Computed values

MnGa2S2Se2 (space group P1), Sn substituting for Ga (site 2 of 2), 1 in 10 by PBE0 => computed occupied-unoccupied gap 1.436 eV, total magnetization of the cell 24 μ_B, maximum local spin moment 4.503 μ_B
Ir2VZn (space group P4/mmm), (110) face, 3.9 Å thin film by r2SCAN+SOC => electron work function 4.91 eV
In5Te6 (space group C2/m), neutral Te vacancy (site 2 of 2), 33-atom cell, In-rich by SevenNet-l3i5 (machine-learned potential) => formation enthalpy 0.34 eV
Li2MgSe4Si (space group I-42m) by HSE06 => enthalpy of formation -1.10 eV per atom
CaIr2Zn4 (space group I4/mmm), (101) face, 12.3 Å thin film by LDA => electron work function 4.20 eV
FrScSe2 (space group P63/mmc), Cs substituting for Fr, 1 in 8 by PBEsol => computed largest energy gap near the Fermi level 1.215 eV, computed occupied-unoccupied gap 1.215 eV
In3La3Rh2 (space group P31m), In_i^{×} defect, 24-site supercell by MS-PBEl => mean density of states in a window of roughly ±0.4 eV centred on E_F 0.649 states/eV per atom
RuAgO3 (space group Pmmm), neutral O interstitial, 30-atom cell by HISS => mean density of states in a window of roughly ±0.4 eV centred on E_F 0.206 states/eV per atom
C14 Ru2Y, (10-10) face, 4.5 Å thin film by PBEsol => mean density of states in a window of roughly ±0.2 eV centred on E_F 1.581 states/eV per atom
AlCo3Ti2 (space group Cmmm), (100) face, 6.2 Å thin film by r2SCAN+rVV10 (remark: doubtful) => total magnetic moment per atom 0.20 Bohr magnetons per atom
Heusler YCu2In (space group Fm-3m), (110) surface, 9.2 Å film by PBEsol => mean density of states in a window of roughly ±0.2 eV centred on E_F 0.562 states/eV per atom
La2Pd6Zn (space group P-3m1), V_Pd^{×} defect, 27-atom supercell, elemental reference states by HSE06 (remark: doubtful: it includes the strain energy of another functional's geometry) => formation enthalpy 1.65 eV
Mo3Si4Ti2 (space group P21/c) by PBEsol => mean density of states in a window of roughly ±0.4 eV centred on E_F 0.701 states/eV per atom, modulus of rigidity (Hill average) 92.50 GPa, Young's modulus (Voigt–Reuss–Hill average) 240.5 GPa, Poisson's ratio (Voigt–Reuss–Hill average) 0.300, polycrystalline longitudinal sound velocity 7.153 km s⁻¹, transverse sound velocity v_t of the polycrystalline aggregate 3.823 km s⁻¹
MoRu3Si2 (space group P4/mmm), (110) face, 8.1 Å thin film by r2SCAN => ⟨d_NN⟩ 2.478 Å, separation of the film's two opposite outermost atomic planes 6.290 Å, shortest interatomic distance d_min 2.416 Å
ordered In0.2Al0.8As0.2P0.8 (space group Imm2) by PET-OMat-S (machine-learned potential) => bulk modulus 74 GPa
ordered In0.75Ga0.25As (space group P-4m2), Ge_In defect (site 3 of 3), 1/12 substitution by r2SCAN (remark: doubtful) => substitution energy E_sub 1.25 eV
LaAgCu (space group C2/m), (110) surface, 7.7 Å film by HSE06 => mean density of states in a window of roughly ±0.2 eV centred on E_F 0.586 states/eV per atom
ordered Sc2S2.5Se0.5 (space group C2/m), (010) face, 5.5 Å thin film by rev-vdW-DF2 => IP 5.27 eV
CaMnSe3Sr (space group Cmcm), V_Mn^{×} defect, 36-atom supercell, elemental reference states by r2SCAN (remark: not the ground state) => formation enthalpy 2.97 eV
CdO (space group Fm-3m), Br_O defect, 1/16 substitution by MS-PBEl (remark: doubtful: it includes the strain energy of another functional's geometry) => substitution energy E_sub 2.68 eV
AsLaRu2Si (space group I4mm), (100) face, 12.6 Å thin film by r2SCAN => ⟨d_NN⟩ 2.503 Å, separation of the film's two opposite outermost atomic planes 10.85 Å, shortest interatomic distance d_min 2.276 Å
RhPt4 (space group R-3m), (10-11) surface, 9.5 Å film by r2SCAN+rVV10+SOC (remark: doubtful: it includes the strain energy of another functional's geometry) => surface energy 2.50 J m⁻²
Si5Sn7 (space group Cm) by HSE06 => volume 30.7 Å³/atom
AlPtSc (space group Pnma) by r2SCAN => cell parameter a 6.452 Å, lattice constant b 4.309 Å, c-axis lattice parameter 7.535 Å; vs expt.: a = 6.432 Å (Guinier powder X-ray diffraction, on the paper's own axes)
GaS (space group Pnnm), (010) surface, 9.3 Å film by r2SCAN => ⟨d_NN⟩ 2.332 Å, separation of the film's two opposite outermost atomic planes 6.719 Å, shortest interatomic distance d_min 2.318 Å
GeHfTe (space group P4/nmm) by rev-vdW-DF2 (remark: doubtful: it includes the strain energy of another functional's geometry) => enthalpy of formation -0.65 eV per atom
Ag3F2Se (space group Immm), (010) face, 10.3 Å thin film by PBEsol => mean density of states in a window of roughly ±0.2 eV centred on E_F 0.249 states/eV per atom
GeNiSiY6 (space group P-6) by PBEsol => bulk modulus 67 GPa
vacancy-ordered double perovskite Cl6K2Ti, (111) face, 16.9 Å thin film by r2SCAN+rVV10 => computed electronic band gap 2.40 eV
Lu2Te3 (space group R-3), Cu_i^{×} defect, tellurium-rich, 30 atoms/cell by PET-OMat-S (machine-learned potential) => formation enthalpy 0.94 eV
HfSe3TaTe (space group P3m1), Ta_Hf^{×} defect, 24-atom supercell, elemental reference states by HSE06+D3(BJ) (remark: doubtful: it includes the strain energy of another functional's geometry) => formation enthalpy 2.33 eV
Ag2S5Sr2Zr (space group C2/m), Zr_Sr^{×} defect, 30-atom supercell, elemental reference states by rev-vdW-DF2 => formation enthalpy 2.06 eV